Calculated properties

Ca₃PbF₈ (space group #65) | PW91 | computed smallest direct gap: 5.092 eV
zinc-blende ZnS (space group F-43m), +3% biaxial strain in the (001) plane | DFT-PBEsol | computed smallest direct gap: 1.831 eV [lab value: unstrained ZnS (sphalerite, F-43m): band gap 3.6 eV (at Γ)]
Sc₃Al₂BN₆ (space group #156) | DFT-PBEsol | computed smallest direct gap: 2.637 eV
CaO2 (space group I4/mmm) | DFT-PBE | computed smallest direct gap: 2.950 eV
TaVO₅ (space group #107) | DFT-PBEsol (remark: doubtful: the gap is so narrow that the bands may be crossed or inverted) | computed smallest direct gap: 0.095 eV
GeSb2Se2Te2, sheet | DFT-PBE | computed smallest direct gap: 0.889 eV
layered hexagonal aluminium nitride, uniaxial [0001] strain of +2.4% | SCAN | computed smallest direct gap: 3.665 eV [lab value: AlN (F-43m): smallest direct gap 5.93 eV (film, spectroscopic ellipsometry)]
SnPtS₂Se₂ (space group #6) | PBE+D3(BJ) | computed smallest direct gap: 0.582 eV